Computed values

CaAl₂Se₄ (I-4, #82)
functional: GW (G0W0 from r2SCAN)
computed smallest valence-to-conduction band gap at the same k-point: 4.673 eV

GaTaO₄ (Pnc2, #30)
functional: HISS
computed smallest valence-to-conduction band gap at the same k-point: 6.071 eV

ordered Ge₀.₃₇₅Si₀.₆₂₅ (R3m, #160)
functional: hybrid DFT (HSE06)
computed smallest valence-to-conduction band gap at the same k-point: 1.655 eV

ordered Cd₀.₅Hg₀.₅S₀.₅Te₀.₅ (Pmm2, #25), (001) plane strained biaxially by +0.8%
functional: PBEsol0
computed smallest valence-to-conduction band gap at the same k-point: 1.087 eV

NaKTe (F-43m, #216)
functional: SCAN0
computed smallest valence-to-conduction band gap at the same k-point: 3.663 eV

NaCd₂AlS₄ (I-42m, #121), lattice fixed to that of NaMg₂AlS₄
functional: hybrid DFT (HSE06)
computed smallest valence-to-conduction band gap at the same k-point: 3.344 eV

LiSn₂I₅ (C2, #5), uniaxial strain ∥ [100]: +2%
functional: HSE12s+SOC
computed smallest valence-to-conduction band gap at the same k-point: 1.763 eV

Sb2S2Se (R-3m)
functional: HSE06+D3
computed smallest valence-to-conduction band gap at the same k-point: 1.022 eV
experimental value: Sb2S2Se (alloy, Pnma): band gap = 1.42 eV (film, optical transmission)

ordered In₀.₅Ga₀.₅As₀.₂₅P₀.₇₅ (R3m, #160), at a pressure of 2 GPa
functional: r2SCAN0
computed smallest valence-to-conduction band gap at the same k-point: 1.688 eV

Al₂CO (P-4m2, #115), (001) plane strained biaxially by -2%
functional: TM
computed smallest valence-to-conduction band gap at the same k-point: 1.119 eV

SnGe3O4 (P1)
functional: DFT (LDA)
computed smallest valence-to-conduction band gap at the same k-point: 2.175 eV

Cs2AsF5 (I4mm)
functional: hybrid DFT (HSE06)
computed smallest valence-to-conduction band gap at the same k-point: 6.086 eV

Ga₃Al₄P₃As₄ (R3m, #160)
functional: HSE12s
computed smallest valence-to-conduction band gap at the same k-point: 2.092 eV

Rb₂LiIrO₆ (Fm-3m, #225)
functional: GW (G0W0 from r2SCAN)
computed smallest valence-to-conduction band gap at the same k-point: 1.451 eV
median photon energy of the optical transitions: 3.049 eV

MgCdZn2O4 (Amm2)
functional: DD-RSH-CAM
computed smallest valence-to-conduction band gap at the same k-point: 3.688 eV

BaSrAuSb (F-43m, #216)
functional: DFT (r2SCAN)
computed smallest valence-to-conduction band gap at the same k-point: 1.255 eV

ordered Ba₀.₅Sr₂.₅SiO₅ (Fmm2, #42), (001) biaxial strain, ε∥ = -3.6%, ε⊥ = 0
functional: GW (G0W0 from r2SCAN)
computed smallest valence-to-conduction band gap at the same k-point: 5.869 eV

LiHgBiF₆ (P3, #143)
functional: HISS
computed smallest valence-to-conduction band gap at the same k-point: 6.301 eV

MgV₂O₆ (C2/m, #12), -3.6% strain along the [100] axis, no transverse cell relaxation
functional: hybrid DFT (HSE06)
remark: doubtful: a label or description may not fit the structure that was computed
computed smallest valence-to-conduction band gap at the same k-point: 4.326 eV

CaIn₂P₂ (R-3m, #166), lattice fixed to that of BaIn₂P₂
functional: mTASK
computed smallest valence-to-conduction band gap at the same k-point: 1.121 eV

layered LiNbO₂, -3% strain along the [11-20] axis, no transverse cell relaxation
functional: r2SCANh
computed smallest valence-to-conduction band gap at the same k-point: 2.264 eV

ordered Mg₀.₂Hg₀.₈S₀.₆Te₀.₄ (I-4m2, #119)
functional: hybrid DFT (HSE06)
computed smallest valence-to-conduction band gap at the same k-point: 0.665 eV

ordered Mg₀.₂₅Cd₀.₇₅Se₀.₂₅Te₀.₇₅ (Pm, #6)
functional: hybrid DFT (HSE06)
computed smallest valence-to-conduction band gap at the same k-point: 1.507 eV
hole effective mass (harmonic mean over directions): 0.282 mₑ

Mg₅ZnO₆ (P-3m1, #164), at a pressure of 10 GPa
functional: WC
computed smallest valence-to-conduction band gap at the same k-point: 3.888 eV

wurtzite AlP (P6₃mc, #186), at a pressure of 2 GPa
functional: AK13
computed smallest valence-to-conduction band gap at the same k-point: 3.652 eV
experimental value: AlP (cubic, F-43m) at ambient pressure: smallest direct gap = 3.6 eV (4.2 K, at Γ point)

LaAlF6 (R-3)
functional: r2SCAN0
computed smallest valence-to-conduction band gap at the same k-point: 10.59 eV

ordered Sc₀.₅Ga₀.₅N (P3m1, #156), uniaxial strain ∥ [1-100]: -1.5%
functional: hybrid DFT (HSE06)
computed smallest valence-to-conduction band gap at the same k-point: 3.470 eV
E(ε) − E(0): 1.772 meV/atom
σ_uniaxial (tensile > 0): -2.889 GPa

GaBr2I (P-1), at 2 GPa
functional: r2SCAN+rVV10
computed smallest valence-to-conduction band gap at the same k-point: 2.968 eV

MgAg₂SiS₄ (I-42m, #121)
functional: hybrid DFT (HSE06)
computed smallest valence-to-conduction band gap at the same k-point: 2.768 eV
hole effective mass (harmonic mean over directions): 1.097 mₑ
shear modulus (VRH average): 19.82 GPa
Young's modulus E in the Hill approximation: 53.63 GPa
C11: 78.65 GPa
C12: 53.69 GPa

Pb₂CdSnSe₄ (R-3m, #166)
functional: hybrid DFT (HSE06)
computed smallest valence-to-conduction band gap at the same k-point: 0.626 eV

diamond-cubic Ge, at a pressure of 1 GPa
functional: r2SCAN+D3(BJ)
computed smallest valence-to-conduction band gap at the same k-point: 0.604 eV

ordered Mg₀.₇₅Zn₀.₂₅O (Pm-3m, #221)
functional: HSE12
computed smallest valence-to-conduction band gap at the same k-point: 5.829 eV